With DFT-r2SCAN, we obtain for Zr3TiO8 [Fmm2, No. 42] a theoretical electronic band gap of 3.85 eV.
With DD-r2SCANH with spin-orbit coupling, we obtain for Cu2CdSiTe2Se2 [C2, No. 5] a theoretical electronic band gap of 1.25 eV.
In experiments on InGaO3 (β-Ga2O3 type, C2/m), the band gap is 3.3 eV (approximate). Calculations on InGaO3 II with DFT-HSE06 yield a theoretical electronic band gap of 3.32 eV.
Calculations on CaSmGa3O7 [Cmm2, No. 35] with DFT-HSE06 (remark: 4f levels left out) yield a theoretical electronic band gap of 4.95 eV.
In the lab, BaLa2ZnO5 (I4/mcm) shows an optical gap of 4.7 eV (roughly, from a Tauc plot for an indirect gap, at an unstated temperature, by diffuse reflectance, on a powder). Calculations on BaLa2ZnO5 [I4/mcm, No. 140] with DD-r2SCANH with spin-orbit coupling yield a theoretical electronic band gap of 5.46 eV.
Calculations on BaO3 [Aea2] with DFT-HSE06 yield a theoretical electronic band gap of 4.45 eV.
With HSEsol, we obtain for PbLa2Br2 [P-3m1] a theoretical electronic band gap of 0.47 eV.
With G0W0 with spin-orbit coupling, we obtain for olivine-type Ca2SiSe4 a theoretical electronic band gap of 4.38 eV.
With r2SCAN0, we obtain for Ba4ZrO6 [R-3c, No. 167] a theoretical electronic band gap of 5.52 eV.
Calculations on CuC4N2H4Cl2 [C2/m, No. 12] with r2SCAN+rVV10 yield a theoretical electronic band gap of 1.08 eV.
With G0W0 with spin-orbit coupling, we obtain for Pb3TiO5 [P2_1, No. 4] a theoretical electronic band gap of 3.96 eV.
Calculations on Sr5Ti2N6 [C2/c, No. 15] with r2SCAN+rVV10 yield a theoretical electronic band gap of 2.03 eV.
Measurements on AgIn5Se8 (P-42m) find a band gap of 1.1 eV (polycrystal, UV-vis absorption edge). With DFT-HSE06, we obtain for AgIn5Se8 [P-42m, No. 111] a theoretical electronic band gap of 1.18 eV.
Calculations on Na2Sn(BO3)2 [R-3, No. 148] with DFT-r2SCAN yield a theoretical electronic band gap of 4.15 eV.
Calculations on AgGeAs [C2] with DFT-HSE06 yield a theoretical electronic band gap of 0.00 eV.
Experiment gives Al4C3 (R-3m) a band gap of 2.3 eV (single crystal, optical absorption). With evGW0, we obtain for rhombohedral Al4C3 a theoretical electronic band gap of 2.48 eV.
Calculations on Na5CoO2Se [P4/mmm, No. 123] with DFT-HSE06 yield a theoretical electronic band gap of 2.71 eV.
Calculations on BiSb3F20 [C2] with DFT-HSE06 yield a theoretical electronic band gap of 4.54 eV.
With DFT-HSE06, we obtain for Na2VS2F [P-3m1, No. 164] a theoretical electronic band gap of 1.61 eV.
Measurements on Sb2Se2S (alloy, Pnma) find a band gap of 1.25 eV (nanostructure, optical absorption). Calculations on Sb2Se2S [R-3m, No. 166] with DFT-HSE06 (remark: without spin-orbit coupling) yield a theoretical electronic band gap of 0.17 eV.
With r2SCAN+D3, we obtain for ZrOTe [P4/nmm, No. 129] a theoretical electronic band gap of 0.85 eV.
With DFT-HSE06, we obtain for BaZn2(PO4)2 [P2_1/c, No. 14] a theoretical electronic band gap of 6.12 eV.
With DFT-HSE06, we obtain for Dy2(CN2)3 [C2/m] (remark: 4f levels left out) a theoretical electronic band gap of 3.54 eV.
With DFT-r2SCAN, we obtain for TmFeO3 [Pnma, No. 62] (remark: 4f levels left out) a theoretical electronic band gap of 1.64 eV.
As measured, Y1.5In0.5O3 (alloy, Ia-3) has a band gap of 4.7 eV (film, UV-vis transmission). Calculations on Y3InO6 [Pnnm, No. 58] with DFT-HSE06 yield a theoretical electronic band gap of 4.20 eV.
With DFT-HSE06, we obtain for TaTe4I [P-1, No. 2] a theoretical electronic band gap of 0.69 eV.
With DFT-r2SCAN, we obtain for NaNb3O8 [P2_1/c, No. 14] a theoretical electronic band gap of 3.59 eV.
Calculations on Ba3P4 [Fdd2, No. 43] with DFT-r2SCAN yield a theoretical electronic band gap of 0.69 eV.
Calculations on LaZrIr [Cmcm, No. 63] with DFT-r2SCAN yield a theoretical electronic band gap of 0.00 eV.
Calculations on NdBiAl2O6 [Imm2, No. 44] with DFT-HSE06 (remark: 4f levels left out) yield a theoretical electronic band gap of 4.11 eV.
Calculations on GaS2 [P-1] with DD-r2SCANH with spin-orbit coupling yield a theoretical electronic band gap of 2.68 eV.
With DFT-HSE06, we obtain for ScAl2CON [P3m1, No. 156] a theoretical electronic band gap of 3.30 eV.